formula  symmetry  case  theory  remark  result  expt.
ScInN2  Cmmm  -  HSE06  doubtful: it includes the strain energy of another functional's geometry  E − E(Amm2 ordering) 4.308 meV atom⁻¹  -
orthorhombic ordered Hf₀.₅Zr₀.₂₅Ti₀.₂₅O₂  C222  -  revTPSS  -  calculated minimum direct energy gap 3.147 eV  -
orthorhombic BaY₂MnO₅  Immm  -  PBEsol  -  mean density of states in a window of roughly ±0.2 eV centred on EF 0.218 states/eV per atom; electron spin polarization in an energy window around EF -45.71 %; largest single-site spin moment (m_max) 3.713 μB  -
Sb2GeO5  Cmc21  -  MACE-MPA-0+D3(BJ) (machine-learned potential)  without LO-TO splitting  ω_max(Γ) 801 1/cm  -
Ag5Cl4Br  C2/m  +1.5% biaxial strain in the (001) plane  MACE-MPA-0 (machine-learned potential)  -  E(ε) − E(0) 0.833 meV atom⁻¹; mean in-plane stress (negative in compression) 0.383 GPa  -
Al3P2As  P3m1  -  PBE  -  average electron effective mass 0.33 m₀  -
trigonal GaAlBN₃  P-3m1  -  r2SCAN+rVV10  -  calculated bandgap 1.7 eV  -
Fe3Co2O5  R-3m  -0.5% uniaxial strain along [0001]  PET-OMat-S (machine-learned potential)  doubtful: it relaxed to a cell whose proportions differ from the given one's by over 8%  volume per atom 10 Å³/atom  -
tetragonal WSi2  I4/mmm  -3.6% biaxial strain in the (001) plane  PBE  -  volume per atom 13 Å³/atom  unstrained WSi2 (I4/mmm): volume 13.48 Å³/atom (diffraction)
gahnite (zinc aluminate)  -  +1.5% (001) biaxial strain  GLLB-SC  -  calculated bandgap 6.3 eV  -
monoclinic Zr₃S₂Se₄  C2/m  -  LDA  doubtful: the gap is so narrow that the bands may be crossed or inverted  calculated minimum direct energy gap 0.897 eV  -
AgGaTe2  I-42d  -  r2SCAN  without LO-TO splitting  ω_max(Γ) 204 1/cm  -